Simulation summary

Calculations on Ca3SiSe (space group P3m1) with r2SCAN+SOC yield a computed direct gap E_g,dir of 1.100 eV. With GGA-PBE, we obtain for LiPS3 (space group C2/m) (under uniaxial strain of +2% in the [010] direction) a volume of 22.2 Å³ per atom. When unstrained LiPS3 (C2/m) is measured, the volume is 20.67 Å³/atom (diffraction). Calculations on YIn3Al2N6 (space group Cm) with rev-vdW-DF2 yield an E_form of -0.76 eV/atom. Calculations on Co2NCl (space group P3m1) with GGA-PBEsol yield a lattice parameter a of 3.115 angstrom, a unit-cell parameter c of 5.838 angstrom, a D_calc of 5.662 g cm⁻³ and an average distance from each atom to its closest neighbor of 1.908 angstrom. Calculations on GeSi2O6 (space group C222) with optB88-vdW yield a volume of 14.7 Å³ per atom. With GGA-PBEsol, we obtain for a nanosheet of GeSb2Te4 an average distance from each atom to its closest neighbor of 2.957 angstrom, a thickness between the outermost atoms of 10.74 angstrom, a lattice parameter a of 4.206 angstrom and an average distance from the Sb site to its 6 nearest neighbors of 3.053 angstrom. With GGA-PBE, we obtain for LiGaF4 (space group R-3m) a D_calc of 4.006 g cm⁻³, an average distance from each atom to its closest neighbor of 2.018 angstrom, a lattice parameter a of 3.693 angstrom, a unit-cell parameter c of 16.07 angstrom and an average distance from the Ga site to its 8 nearest neighbors of 2.103 angstrom. With HSE06@PBE, we obtain for baddeleyite-type HfO2 (under uniaxial strain of -3% in the [001] direction, other dimensions fixed) a computed direct gap E_g,dir of 6.179 eV. Measurements on unstrained HfO2 (monoclinic, P21/c) find a smallest direct gap of 5.61 eV (powder, 300 K, diffuse reflectance). Calculations on L12 TiPd3 (space group Pm-3m) with r2SCAN+rVV10 (remark: doubtful) yield an average DOS within approximately ±0.2 eV of the Fermi level of 0.301 states/eV per atom. Calculations on Mn3Fe3Ga2 (space group Amm2) (under biaxial strain of -1.5% in the (010) plane) with GGA-PBEsol yield a lattice parameter a of 4.023 angstrom, a unit cell dimension b of 5.280 angstrom, a unit-cell parameter c of 8.699 angstrom, a D_calc of 8.479 g cm⁻³, an average distance from each atom to its closest neighbor of 2.434 angstrom and a shortest Mn–neighbor distance in the first coordination shell of 2.401 angstrom. Calculations on CaSb2TiS6 (space group R3) with PBEsol+U yield a volume of 22.9 Å³ per atom. With PET-OMat-S (machine-learned potential), we obtain for ordered Mg0.2Cd0.2Zn0.6Se (space group R3m) a G_VRH of 21.16 GPa, an aggregate Young's modulus Y (VRH) of 55.61 GPa, an elastic tensor component C11 of 78.34 GPa, an elastic tensor component C12 of 37.25 GPa, an elastic tensor component C13 of 31.03 GPa and an elastic tensor component C33 of 93.67 GPa. Calculations on CoAl (space group R-3m) (under biaxial strain of -2% in the (0001) plane) with GGA-PBEsol yield a lattice parameter a of 2.629 angstrom, a unit-cell parameter c of 11.63 angstrom, a D_calc of 6.152 g cm⁻³, an average distance from each atom to its closest neighbor of 2.461 angstrom, a shortest Al–neighbor distance in the first coordination shell of 2.461 angstrom and a maximum first-shell Al–neighbour separation r_max of 2.629 angstrom. Experimentally, unstrained CoAl (Pm-3m) has a density of 6.07 g/cm³ (pycnometric). With GW (G0W0@PBEsol), we obtain for InSc3O6 (space group Pm) a computed energy gap of 4.17 eV. With WC, we obtain for matlockite-type SrFCl (space group P4/nmm) a computed direct gap E_g,dir of 5.754 eV. With rSCAN, we obtain for AgCd (space group Pm-3m) an average DOS within approximately ±0.2 eV of the Fermi level of 0.248 states/eV per atom and an average v_F of 15.63 10⁵ m/s. With WC+SOC, we obtain for WP (space group P-6m2) a computed energy gap of 0.00 eV. Measurements on WP (B31, Pnma) find a band gap of 0 eV (a metal, no gap). Calculations on Ba2SnTiO6 (space group P4mm) (initial symmetry P4mm) with rSCAN yield a computed energy gap of 3.00 eV. Calculations on ordered LiTa0.5Nb0.5O3 (space group R-3) with GGA-PBEsol yield a harmonic mean of the directional hole effective masses of 1.691 m0, a G_VRH of 99.43 GPa, an aggregate Young's modulus Y (VRH) of 244.0 GPa, an elastic tensor component C11 of 270.4 GPa and an elastic tensor component C12 of 51.84 GPa. Calculations on chalcopyrite ZnGeP2 (space group I-42d) with GGA-PBEsol yield a lowest optical-branch frequency at the BZ center (negative for an imaginary mode) of 92.67 cm^-1. Calculations on RuNi2Cu (space group P-6m2) with GGA-PBE yield a computed energy gap of 0.00 eV. With GGA-PBEsol, we obtain for Pd3Nb2Se8 (space group Pbam) (under biaxial strain of -1% in the (001) plane) a computed direct gap E_g,dir of 0.545 eV. Calculations on ordered Sc0.25Ga0.25Al0.5N (space group Pm) (under biaxial strain of +1.6% in the (001) plane) with GGA-PBE yield a total (electronic + ionic) dielectric constant of 11.0. With PET-OMAD-S (machine-learned potential), we obtain for Al2TeS (space group Fmmm) (at 3 GPa) a volume of 21.5 Å³ per atom.